Task: estimate the HSE06@PBE result for ordered Ge0.8125Si0.1875 [Cm] (-1% uniaxial strain along [010]).
Answer: calculated Eg (direct) 0.737 eV

Task: estimate the B3LYP result for KCuCl2 (potassium copper chloride) [P4/mmm] (on the lattice of AgCuCl2).
Answer: calculated Eg (direct) 3.788 eV

Q: What does HSEsol give for BaAgAs (barium silver arsenide) [P6_3/mmc]?
A: The calculated Eg (direct) is 0.561 eV.

Task: estimate the PBEsol+D3 result for AlBN2 [P-3m1] (at 1.5 GPa).
Answer: calculated Eg (direct) 1.888 eV

Task: estimate the HSE06@PBE result for WMoO6 [P4/n] (+1.5% biaxial strain in the (001) plane).
Answer: calculated Eg (direct) 1.781 eV

Task: estimate the r²SCAN result for ruthenium monosilicide (RuSi) [F-43m].
Answer: calculated Eg (direct) 0.433 eV
Experiment gives RuSi (P213) a band gap of 0.26 eV (electrical transport).

Task: estimate the GW (G0W0 from PBE) result for rock-salt strontium telluride (-0.8% biaxial strain in the (001) plane).
Answer: calculated Eg (direct) 3.436 eV
In the lab, unstrained SrTe (Fm-3m) shows a smallest direct gap of 3.6 eV (optical spectroscopy).

Task: estimate the PBE0 result for SnSi2Ge3 [I-4m2] (-3% biaxial strain in the (001) plane) (remark: doubtful: the step to a band edge, which was taken from another method's bands, may not hold here).
Answer: calculated Eg (direct) 1.548 eV

Task: estimate the PBEsol0 result for ordered BaZr0.5Ti0.5O3 [P4/mmm].
Answer: calculated Eg (direct) 4.178 eV

Task: estimate the PBE result for cubic BaTiO3 [Pm-3m].
Answer: calculated Eg (direct) 1.865 eV
As measured, it has a band gap of 3.41 eV (thermal gap from high-temperature equilibrium conductivity (above 600 C), conductivity minimum vs PO2).

Task: estimate the HSE06@PBE result for a freestanding sheet of molybdenum ditelluride (MoTe2).
Answer: calculated Eg (direct) 1.578 eV

Task: estimate the PBE0 result for ordered Mg0.5Zn0.5O [R-3m] (-1.5% uniaxial strain along [11-20]).
Answer: calculated Eg (direct) 4.826 eV
Experimentally, Mg0.5Zn0.5O (alloy, P63mc) has a band gap of 4.5 eV (film).

Q: What does PBEsol give for Mg3Pb3S5Se [P3m1]?
A: The calculated Eg (direct) is 1.054 eV.

Q: What does GLLB-SC give for hexagonal sodium antimonide [P6_3/mmc]?
A: The calculated Eg (direct) is 1.909 eV.
Measurements on it find a band gap of 1.1 eV (hexagonal, n-type photocathode).

Task: estimate the r2SCAN+rVV10 result for Na3PAs2I2 [Fmm2].
Answer: calculated Eg (direct) 1.317 eV

Task: estimate the rVV10 result for WSeTe [Cm] (-0.8% biaxial strain in the (001) plane).
Answer: calculated Eg (direct) 0.879 eV